Calculated properties

Compound	Space group	Functional	Volume per atom [A^3/atom]	experimental value
CuGeO3	P21/m	r²SCAN+U+rVV10	12	CuGeO3 (Pmma): volume 11.95 Å³/atom (diffraction)
triclinic BiAs3O6	P-1	HSE06	18	-
triclinic LaCu15Zn8BeGe7S32	P1	B3LYP	20	-
monoclinic strontium cobalt tungstate	P21/c	r²SCAN+U	12	volume 12.39 Å³/atom (diffraction)